Task: estimate the SCAN+rVV10 result for ScCoTiSi2 (C2/m).
Answer: N(E) within ~0.2 eV of EF 0.520 states/eV per atom

Q: What does PET-OMat-S (machine-learned potential) give for ReSTe (#216) (under biaxial strain of +3% in the (111) plane)?
A: The average volume per atom is 22.7 A^3/atom.
When unstrained ReSTe (F-43m) is measured, the volume is 21.11 Å³/atom (296 K, diffraction).

Q: What does r²SCAN give for CsBe4P3 (P4/mmm)?
A: The average volume per atom is 17.1 A^3/atom.

Task: estimate the GGA-PBEsol result for Hg3Zn3Se4Te2 (#156) (-1.5% uniaxial strain parallel to [0001]).
Answer: calculated energy gap 0.00 eV